DFT results

r²SCAN run on Cu2 H3 K1 O10 Se2 (C2/m) finished: V/N = 11 Å^3/atom
r²SCAN run on strontium lanthanum gallium oxide (SrLaGa3O7) (Cmm2) finished: V/N = 14 Å^3/atom
r²SCAN run on barium iridium oxide (Ba2IrO6) (P63mc) finished: V/N = 15 Å^3/atom
r2SCAN+rVV10 run on P2 S6 Sn1 (R3) finished: V/N = 23 Å^3/atom
r2SCAN+rVV10 run on K2PtI4Cl2 (C2/m) finished: V/N = 33 Å^3/atom
r²SCAN run on BaO2 (C2/c) finished: V/N = 17 Å^3/atom [measured: BaO2 (I4/mmm): volume 16.33 Å³/atom (diffraction)]
r²SCAN run on barium platinate (BaPtO3) (P63mc) finished: V/N = 16 Å^3/atom
r²SCAN run on MnGa2Se4 (I-42m) finished: V/N = 25 Å^3/atom [measured: MnGa2Se4 (I-4): volume 24.76 Å³/atom (diffraction)]